First-principles data

r2SCAN meta-GGA gives AgVS2 (P-6m2, hexagonal) a volume of 17.5 Å³/atom.

r2SCAN meta-GGA predicts that Ga3O3(BO3) (P6_3/m, hexagonal) has a volume of 10.1 Å³/atom.

r2SCAN meta-GGA predicts that ThPtSn (P63mc) has a volume of 24.5 Å³/atom.

r²SCAN+rVV10 gives ThRhSb (Pnma) a volume of 23.6 Å³/atom.

r2SCAN meta-GGA predicts that Cs3AgO (R-3, rhombohedral) has a volume of 42.3 Å³/atom.

r²SCAN+rVV10 predicts that β-tellurium trioxide has a volume of 11.3 Å³/atom. When it is measured, the volume is 11.35 Å³/atom (diffraction).

HSE06+D3 predicts that KTaOBr4 (C2) has a volume of 26.1 Å³/atom.

r2SCAN meta-GGA gives Zr3Re4Os5 (P3m1, trigonal) a volume of 16.5 Å³/atom.

r2SCAN meta-GGA gives Ni2AlSi (P6_3/mmc, hexagonal) a volume of 12.0 Å³/atom.

r²SCAN+rVV10 predicts that LiSr2MnH6 (P-3m1, trigonal) has a volume of 10.4 Å³/atom.

r²SCAN+rVV10 gives Pb3Zr2N2S2 (P3m1, trigonal) a volume of 21.4 Å³/atom.

r2SCAN meta-GGA gives Ac2ZnO4 (I4/mmm) a volume of 14.9 Å³/atom.

r2SCAN meta-GGA gives LiMnAs (R-3m, rhombohedral) a volume of 18.3 Å³/atom. As measured, LiMnAs (P4/nmm) has a volume of 18.72 Å³/atom (diffraction).

r²SCAN+rVV10 gives InI2Cl (Cmcm, orthorhombic) a volume of 43.8 Å³/atom.

GGA-PBEsol gives NaTi2N3 (Imm2) a volume of 11.0 Å³/atom.

r²SCAN+rVV10 gives Cs2PoI6 (Fm-3m, cubic) a volume of 45.5 Å³/atom. In experiments on it, the volume is 45.52 Å³/atom (diffraction).

r2SCAN meta-GGA gives Ba2Pt (Pnma, orthorhombic) (spin polarization neglected) a volume of 44.7 Å³/atom.

r2SCAN meta-GGA predicts that LaThPbSb (R3m, rhombohedral) has a volume of 34.6 Å³/atom.

r²SCAN+rVV10 predicts that CsZnSbTe3 (Cmcm, orthorhombic) has a volume of 35.2 Å³/atom.

r²SCAN+rVV10 predicts that Na3BN2 (P4_2/mnm, tetragonal) has a volume of 13.6 Å³/atom. Experiment gives Na3BN2 (P21/c) a volume of 13.87 Å³/atom (diffraction).

optB86b-vdW predicts that pilsenite (Bi4Te3) has a volume of 34.5 Å³/atom. As measured, Bi4Te3 (R-3m) has a volume of 34.22 Å³/atom (diffraction).

GGA-PBEsol predicts that ThTcSi (P4/nmm, tetragonal) has a volume of 20.3 Å³/atom.

r2SCAN meta-GGA gives MgTaO(PO4)F2 (Cmce, orthorhombic) a volume of 12.6 Å³/atom.

r²SCAN+rVV10 gives MgGa2S4 (I-42m) a volume of 21.6 Å³/atom. As measured, MgGa2S4 (C2/c) has a volume of 20.81 Å³/atom (diffraction).

r²SCAN+rVV10 predicts that rocksalt rubidium hydride has a volume of 26.3 Å³/atom. In experiments on it, the volume is 27.35 Å³/atom (298 K, diffraction).

r2SCAN meta-GGA gives CuGaGe2P4 (I-4, tetragonal) a volume of 19.4 Å³/atom.

HSE06 hybrid DFT predicts that Ca2BeN2 (I4/mmm, tetragonal) has a volume of 14.4 Å³/atom.

r²SCAN+rVV10 gives ScAl3C3 (R3m, rhombohedral) a volume of 11.6 Å³/atom. When ScAl3C3 (P63/mmc) is measured, the volume is 11.68 Å³/atom (diffraction).

r2SCAN meta-GGA predicts that RbIrPbH6 (F-43m) has a volume of 13.6 Å³/atom.

r2SCAN meta-GGA gives BeB2C (R-3m, rhombohedral) a volume of 8.0 Å³/atom.

GGA-PBEsol predicts that BaTl3Ge (I4mm, tetragonal) has a volume of 29.9 Å³/atom.

GGA-PBEsol gives ThRu2SiC (Cmcm, orthorhombic) a volume of 15.5 Å³/atom.